Computed values

When a 2D slab of Bi5SbTe9 is calculated with PBEsol+D3(BJ), the mean electron mass is 0.09 m_e.
We ran PW91+SOC on Hf3Cu4As2 (P-62m) and found that its density of states within about 0.2 eV of the Fermi level is 0.409 states/eV per atom.
When Al4NP3 (R3m) is calculated with GFN1-xTB (tight binding), the bulk modulus is 73 GPa.
In experiments on unstrained CdS (P63mc), the volume is 25.12 Å³/atom (diffraction). We ran PET-OMAD-S (machine-learned potential) on wurtzite CdS (P63mc) (-2.4% uniaxial strain along [0001]) and found that its volume is 24.5 Å³/atom.